Computed values

When SbAsTe3 in C2/m, monoclinic (temperature: 900, carriers: electrons, doping: 19) is calculated with DFT (r2SCAN), the share of polar phonons in the pure crystal's scattering of electrons at 900 K is 80 %, the rate at which polar phonons scatter electrons in the pure crystal at 900 K is 90.4 per ps, the conductivity with 10¹⁹ electrons per cm³ at 900 K by AMSET is 362 S/cm, the electrons' deformation potential is 2.4 eV and the electronic permittivity, as AMSET was given it is 33.8.
When MgZn2Se3(100) in Cmc21, orthorhombic is calculated with DFT (r2SCAN), the ionization energy is 6.40 eV.
We ran a fit to the RPA's screening (on r²SCAN's bands) on Ba3GaN3 in P63/m, hexagonal and found that its inverse range of the screening is 1.23 Å⁻¹.
We ran DFT (r2SCAN) on CaAg2GeS4 in P-42m and found that its formation energy is -0.76 eV/atom.
In experiments on Al2O3 (R-3c), the band gap is 8.8 eV (α (sapphire)) and the density is 3.96 g/cm³ (α (corundum), ceramic, 99.9% pure). When α-Al2O3 in R-3c, rhombohedral is calculated with PBE0, the calculated least direct gap is 8.91 eV, the density is 4.00 g/cm³ and the energy above competing phases is -347 meV/atom.
We ran DFT (r2SCAN) on InGaO2 in Pbca and found that its net magnetic moment is 0.00 μB/atom.
When WRh5 in P-62m, hexagonal is calculated with DFT (r2SCAN), the calculated band gap is 0.00 eV.
When Ca2FePdO6 in P21/c is calculated with r²SCAN+U, the largest atomic moment is 3.57 μB, the magnetisation is 0.00 T, the size of the spin polarisation at Fermi level is 0.00 % and the lead of parallel spins over the best other order is -47 meV per magnetic atom.
We ran DFT (r2SCAN) on YCrO3 in Pnma (remark: without scattering by spins) and found that its lattice thermal conductivity along a at 300 K by the Boltzmann equation in r2SCAN is 9.60 W/(m K), its lattice thermal conductivity along b at 300 K by the Boltzmann equation in r2SCAN is 9.56 W/(m K), its lattice thermal conductivity along c at 300 K by the Boltzmann equation in r2SCAN is 9.72 W/(m K), its mean lattice thermal conductivity with one isotope of each element at 300 K by the Boltzmann equation in r2SCAN is 9.65 W/(m K) and its lattice thermal conductivity in its best direction at 300 K by the Boltzmann equation in r2SCAN is 9.72 W/(m K).
As measured, VSb2O5 (Pnma) has a volume of 14.77 Å³/atom (diffraction). We ran r²SCAN+U on stibivanite-2O (VSb2O5) and found that its volume is 15.1 Å³/atom.
When HgZn2Te3 in Imm2, orthorhombic (temperature: 300) is calculated with Boltzmann equation in r²SCAN+rVV10, the mean lattice thermal conductivity in r2SCAN with dispersion forces at 300 K is 2.12 W/(m K), the lattice thermal conductivity in its worst direction at 300 K by the Boltzmann equation in r2SCAN is 1.83 W/(m K), the ratio of the best direction's lattice thermal conductivity to the worst's at 300 K by the Boltzmann equation in r2SCAN is 1.40, the mean width of the phonons, as a share of their frequency, at 300 K by the Boltzmann equation in r2SCAN is 2.41 % and the share of the lattice thermal conductivity that is tunnelling between modes at 300 K by the Boltzmann equation in r2SCAN is 3.50 %.
When CuMnTeO6 in Pc, monoclinic is calculated with r²SCAN+U, the shear modulus is 86 GPa and the Young's modulus is 225 GPa.
We ran DFT (r2SCAN) on the (001) surface of Ag2HgGeTeS3 in Cm and found that its surface energy is 0.28 J/m2.
When Nb2Se3 in P21/m is calculated with DFT (r2SCAN), the spin polarisation of the current, negative for the minority spin is 0.00 %, the lowest plasma frequency of any direction is 1.21 eV, the highest plasma frequency of any direction is 2.30 eV, the resistivity times mean free path is 47.2 10⁻¹⁶ Ω m², the resistivity times mean free path, along the best axis is 29.9 10⁻¹⁶ Ω m² and the resistivity times mean free path, along the worst axis is 72.7 10⁻¹⁶ Ω m².
When Rb2PaF7 in C2/c, monoclinic is calculated with r²SCAN+rVV10, the formation energy is -3.80 eV/atom.
When TaMo4(215) in I4/mmm, tetragonal is calculated with DFT (r2SCAN), the work function is 3.98 eV.
When In8BiAs7 in F-43m, cubic is calculated with DFT (r2SCAN) (remark: without scattering by electrons; metallic, and in good metals electrons carry most of the heat; the lattice part leaves out scattering by electrons, so may be too high), the lattice thermal conductivity along a at 300 K by the Boltzmann equation in r2SCAN is 8.74 W/(m K), the lattice thermal conductivity along b at 300 K by the Boltzmann equation in r2SCAN is 8.74 W/(m K), the lattice thermal conductivity along c at 300 K by the Boltzmann equation in r2SCAN is 8.74 W/(m K), the mean lattice thermal conductivity with one isotope of each element at 300 K by the Boltzmann equation in r2SCAN is 8.75 W/(m K) and the lattice thermal conductivity in its best direction at 300 K by the Boltzmann equation in r2SCAN is 8.74 W/(m K).
We ran r²SCAN, with independent particles on Ca7Ga3N2 in Cmmm, orthorhombic and found that its film's extinction coefficient k at 193 nm is 1.34, its film's refractive index n at 193 nm is 0.85 and its thickness for an optical density of 3 at 193 nm is 85 nm.
When PrRhIn4(012) in Pmma, orthorhombic is calculated with r²SCAN+rVV10, the work function is 4.12 eV.
We ran r²SCAN+rVV10 on LuBiTe3(01-18) in R3m, rhombohedral and found that its surface energy is 0.49 J/m2.
We ran Boltzmann equation in r²SCAN on Mg2Ge3O8 in P4332, cubic (temperature: 300) and found that its mean lattice thermal conductivity at 300 K by the Boltzmann equation in r2SCAN is 12.28 W/(m K), its lattice thermal conductivity in its worst direction at 300 K by the Boltzmann equation in r2SCAN is 12.28 W/(m K), its ratio of the best direction's lattice thermal conductivity to the worst's at 300 K by the Boltzmann equation in r2SCAN is 1.00, its mean width of the phonons, as a share of their frequency, in r2SCAN at 300 K is 1.3 % and its share of the lattice thermal conductivity that is tunnelling between modes at 300 K by the Boltzmann equation in r2SCAN is 5.31 %.
We ran DFT (r2SCAN) on Heusler MgNi2Sb and found that its resistivity at 300 K of a square wire 8 nm wide in r2SCAN is 37.0 μΩ cm.
We ran Boltzmann transport at a constant relaxation time (r²SCAN's bands fitted to HSE06's, with spin-orbit coupling) on ThOTe in P4/nmm, tetragonal (temperature: 600, bands: hse06) and found that its Seebeck coefficient without doping at 600 K is 22 μV/K.
When Ho2HgPb3 in Amm2 is calculated with DFT (r2SCAN), the shear modulus is 23 GPa and the Young's modulus is 61 GPa.
When Sc3Zn11 in Immm, orthorhombic is calculated with DFT (r2SCAN), the volume is 16.0 Å³/atom.
We ran DFT (r2SCAN) on Bi2MgTe4 in R-3m and found that its calculated band gap is 1.22 eV.
We ran r²SCAN, at 0 K, by one route on MgZn4Se5 in P3m1, trigonal and found that its spontaneous polarisation is 56.8 μC/cm².
When Tl3TaS4 in I-43m, cubic is calculated with DFT (r2SCAN), the net magnetic moment is 0.00 μB/atom.
When Sr5Ta4O15 in P-3m1, trigonal is calculated with hybrid DFT (HSE06), the formation energy is -3.12 eV/atom.
We ran r²SCAN+rVV10 on Sc5Pd4Si6 in Immm, orthorhombic and found that its formation energy is -1.00 eV/atom.
In experiments on KSnAs (P63mc), the volume is 31.13 Å³/atom (diffraction). We ran DFT (r2SCAN) on KSnAs in P63mc and found that its volume is 31.6 Å³/atom.
We ran AMSET without the carriers' screening of phonons (r²SCAN's bands fitted to HSE06's, with spin-orbit coupling) on LiNO3 in R-3c, rhombohedral and found that its share of polar phonons in the pure crystal's scattering of holes at 600 K is 92 %, its ratio of the best axis's peak power factor with holes at 600 K by AMSET to the worst axis's at that doping is 14.6, its peak power factor with holes at 600 K by AMSET along the best axis is 4.2 μW/(cm K²), its conductivity with 10¹⁹ holes per cm³ at 600 K by AMSET is 0.00 S/cm and its mobility with 10¹⁹ holes per cm³ at 600 K by AMSET is 0.0 cm²/(V s).